First-principles data

L12 YAl3 (Pm-3m); DFT-r2SCAN; formation energy: -0.44 eV/atom [expt.: YAl3 (P63/mmc): formation enthalpy = -185.6 kJ/mol (Calvet calorimetry)]
Zr2CdTl (No. 123); DFT-r2SCAN; formation energy: -0.17 eV/atom
PbSc2Te4 (No. 12); r2SCAN+rVV10; formation energy: -1.14 eV/atom
tin(IV) oxide (No. 152); DFT-r2SCAN; formation energy: -1.45 eV/atom [expt.: SnO2 (tetragonal, P42/mnm): formation enthalpy = -580.7 kJ/mol (298 K)]
CaZn2Sb2 (No. 164); DFT-r2SCAN; formation energy: -0.57 eV/atom
KDyCu6O8 (No. 200); r2SCAN+U; formation energy: -1.33 eV/atom
ScAlCO (R-3m); DFT-HSE06; formation energy: -1.84 eV/atom
Sc3PbS (No. 63); DFT-r2SCAN; formation energy: -1.15 eV/atom
NdCoGe (No. 129); DFT-r2SCAN; formation energy: -0.61 eV/atom
lithium cesium chromate (No. 14); DFT-r2SCAN; formation energy: -2.17 eV/atom
ZrTi5C6 (No. 12); DFT-r2SCAN; formation energy: -0.94 eV/atom
niobium hemicarbide (No. 164); DFT-r2SCAN; formation energy: -0.58 eV/atom [expt.: Nb2C (phase not stated): formation enthalpy = -45.4 kcal/mol (298 K)]
Mg3BiSb (No. 11); DFT-HSE06; formation energy: -0.40 eV/atom
V2MoRu (No. 225); DFT-r2SCAN; formation energy: -0.31 eV/atom
CsNdO2 (No. 194); DFT-r2SCAN; formation energy: -2.77 eV/atom
CsCl-type TaMo; DFT-r2SCAN; formation energy: -0.20 eV/atom